Calculated properties

Experimentally, SrFeO3 (Pm-3m) has an ordered moment of 2.96 μB (for Fe, at 2 K, by neutron diffraction, on a single crystal). cubic perovskite SrFeO3 (spiral order, spins rotating in 120° steps) was studied in DFT (LDA), where its highest spin moment of any atom equals 2.587 μB and its ΔE vs. the FM-start solution equals 235.5 meV per Fe atom. Within HSE03, RbKCu2F6 (I422) (at 4 GPa) is found to have a highest spin moment of any atom of 0.863 μB. Within HSE12s, MnIr3O8 (R-3m, #166) (remark: doubtful) is found to have a highest spin moment of any atom of 3.642 μB. Li2PbMnCl6 (P-1, #2) (parallel spins) was studied in DFT-HSE06, where its highest spin moment of any atom equals 4.548 μB. Within r2SCAN+rVV10, RhCuF6 (C2/m) (C2/m order with 100% unlike pairs) is found to have a highest spin moment of any atom of 0.824 μB. Within DFT-r2SCAN, In2Ga2ZnCuO8 (Pm, #6) (+2% axial strain along [010] at fixed cross-section) is found to have a highest spin moment of any atom of 0.678 μB, a strain-induced change in total energy of 3.080 meV/atom and a uniaxial stress (tension positive) of 4.558 GPa. CuCrO4 (Cmcm, #63) (+1.6% [100] uniaxial strain) was studied in M06-SX, where its highest spin moment of any atom equals 0.812 μB. Mo2ZrVSe8 (Pmm2, #25) was studied in HSE12s, where its highest spin moment of any atom equals 1.715 μB. Within HISS, LaMnSbO6 (P312, #149) (at 3 GPa) is found to have a highest spin moment of any atom of 2.786 μB. Within DFT-PBEsol, HfTiMoCo (P4mm, #99) (remark: doubtful) is found to have a highest spin moment of any atom of 0.406 μB. In experiments on unstrained Gd2O2S (P-3m1), the ordered moment is 6.78 μB (powder, for Gd, 1.8 K, magnetisation plateau above 12 T). Within HSE03, hexagonal Gd2O2S (ε_biax = +2.25% in the (11-20) plane) is found to have a highest spin moment of any atom of 6.849 μB. Within DFT-r2SCAN, Mg3CoO4 (Cmmm, #65) is found to have a highest spin moment of any atom of 2.608 μB. Co2PdSiO4 (Fmm2, #42) (ε_biax = -3% in the (001) plane) was studied in DFT-r2SCAN, where its highest spin moment of any atom equals 2.527 μB, its strain-induced change in total energy equals 11.01 meV/atom and its average of the two in-plane principal stresses (tension taken as positive) equals -5.028 GPa. HNiOF (R3m, #160) (parallel spins) was studied in DFT-PBEsol, where its highest spin moment of any atom equals 1.600 μB. As measured, unstrained FeBO3 (R-3c) has an ordered moment of 4.7 μB (for Fe, 77 K). Within DFT (LDA), calcite-type FeBO3 (-2% [0001] uniaxial strain) is found to have a highest spin moment of any atom of 3.998 μB. In experiments on unstrained Ba2YFe3O8 (P4/mmm), the ordered moment is 3.49 μB (for Fe, 295 K, neutron powder diffraction). Ba2YFe3O8 (P4/mmm, #123) (ε_biax = -1.5% in the (100) plane) was studied in DFT-HSE06, where its highest spin moment of any atom equals 4.252 μB. Co2Ga2Se5 (P-3m1, #164) was studied in HISS, where its highest spin moment of any atom equals 1.456 μB. Measurements on unstrained LiLa2RuO6 (P21/c) find an ordered moment of 2.2 μB (for Ru, give or take 0.2, by neutron diffraction). LiLa2RuO6 (P21/c, #14) (ε_biax = -1.2% in the (001) plane) was studied in DFT-HSE06, where its highest spin moment of any atom equals 2.119 μB and its median ħω of optical transitions equals 8.462 eV. SrCuCl4 (I4/mcm, #140) was studied in DFT-HSE06, where its highest spin moment of any atom equals 0.633 μB. Within DFT-PBEsol, Li2MnSiSe4 (I-42m, #121) is found to have a highest spin moment of any atom of 4.101 μB. Na2CuSbS4 (Pmm2) was studied in DFT-HSE06, where its highest spin moment of any atom equals 0.494 μB. CaCoS2O8 (C2/m, #12) (parallel spins) was studied in HSEsol, where its highest spin moment of any atom equals 2.745 μB. Within rev-vdW-DF2+U, MgV2P2O10 (C2/m, #12) (+2% [010] uniaxial strain) is found to have a highest spin moment of any atom of 1.034 μB. Mn3IrRhSe8 (Cm) was studied in DFT-HSE06 (remark: not the ground state), where its highest spin moment of any atom equals 4.488 μB. As measured, NiWO4 (P2/c) has an ordered moment of 2.25 μB (single crystal, for Ni, single-crystal neutron diffraction). NiWO4 (P2/c) was studied in PBEsol+SOC, where its highest spin moment of any atom equals 1.540 μB and its largest magnitude of the atomic orbital moment μ_L equals 0.163 μB. Within SOGGA11, MnPdO4 (P21/c, #14) is found to have a highest spin moment of any atom of 2.425 μB. Ti4IrCo (P4/mmm, #123) was studied in DFT-r2SCAN (remark: doubtful), where its highest spin moment of any atom equals 1.111 μB. Within DFT-HSE06, PdNiF6 (R-3, #148) (↑↑↓↓ spin order) is found to have a highest spin moment of any atom of 1.742 μB and a ΔE with respect to the FM-start solution of -3.802 meV per Ni atom. Experimentally, FeF3 (Fd-3m) has an ordered moment of 3.32 μB (for Fe, by neutron scattering). cubic FeF3 (Pm-3m, #221) (↑↑↓↓ spin order) was studied in DFT-PBEsol, where its highest spin moment of any atom equals 3.830 μB and its ΔE vs. the FM-start solution equals -57.50 meV per Fe atom. Within MS0, SrLaFeSnO6 (Pc, #7) (remark: not the ground state) is found to have a highest spin moment of any atom of 4.143 μB. Within SOGGA, KRuF6 (R-3, #148) is found to have a highest spin moment of any atom of 2.068 μB and a median ħω of optical transitions of 7.301 eV. BaRuO4 (I41/amd, #141) (keeping the CaRuO4 lattice) was studied in DFT (LDA), where its highest spin moment of any atom equals 0.943 μB.